compound  symmetry  case  method  remark  result  observed
BaCaO6SnTi  I-4  -  SevenNet-0 (machine-learned potential)  -  ΔE_f -2.66 eV atom⁻¹  -
O6SnSr2Ti  I4/m  -  DFT (PBE)  without LO-TO splitting  maximum zone-center phonon frequency (no LO-TO splitting) 753 cm^-1  -
AlGaIn4S3Se3  Cm  +2% (001) biaxial strain  HSE06@PBE  -  calculated direct gap E_g,dir 1.759 eV  -
hcp cobalt  P63/mmc  uniaxial strain ∥ [0001]: +2%, transverse dimensions constant  MACE-MPA-0 (machine-learned potential)  -  strain energy 5.107 meV per atom; uniaxial tensile stress (negative in compression) 7.315 GPa  -
ZrCl4 (zirconium(IV) chloride)  P2/c  -  PBE+D3(BJ)  doubtful  hole effective mass (harmonic mean over directions) 1.868 m0  -
Ga3Te4  Fd-3m  -  DFT (LDA)  -  density of states N(E) averaged over approximately E_F ± 0.4 eV 0.304 states/eV per atom  -
CaO6PbTi2  I-42m  -  SevenNet-0 (machine-learned potential)  -  ΔE_f -2.74 eV atom⁻¹  -
HfO8TiZr2  C222  uniaxial strain ∥ [100]: -3%, transverse dimensions constant  rev-vdW-DF2  -  effective mass of electrons 0.81 m0  -
Co5Fe7Ni2  P2/m  [001] axis strained uniaxially by -1%  DFT (PBEsol)  -  V/N 10.9 Å^3/atom  -
Ba2O6TiZr  P4/mmm  -1% (110) biaxial strain  rigid-ion Morse (force field)  -  V/N 13.7 Å^3/atom  -
TaMoCo6  P-6m2  -  MACE-MPA-0 (machine-learned potential)  -  ΔE_f -0.13 eV atom⁻¹  -
HgMgSe4Zn2  Pmm2  +1% (001) biaxial strain  DFT (r2SCAN)  -  strain energy 0.852 meV per atom; direction-averaged in-plane stress σ_ip (positive for tension) 0.585 GPa  -
Ta  Fm-3m  -  DFT (PBE)  -  V/N 18.8 Å^3/atom  Ta (P-421m): volume 18.44 Å³/atom (295 K, diffraction)
Ga3In2Sb6Ti  Pmm2  -  DFT (PBE)  -  ΔE_f -0.08 eV atom⁻¹  -
Ge3Si5  Pmm2  +2% (001) biaxial strain  GFN1-xTB (tight binding)  -  calculated direct gap E_g,dir 0.282 eV  -
CMoNZr  R3m  -  PET-MAD-S 1.6 (machine-learned potential)  -  Voigt–Reuss–Hill shear modulus 120.5 GPa; Hill-averaged Young's modulus 313.7 GPa; elastic constant C11 420.3 GPa; elastic constant C12 196.0 GPa; elastic constant C13 182.2 GPa; elastic constant C33 415.8 GPa  -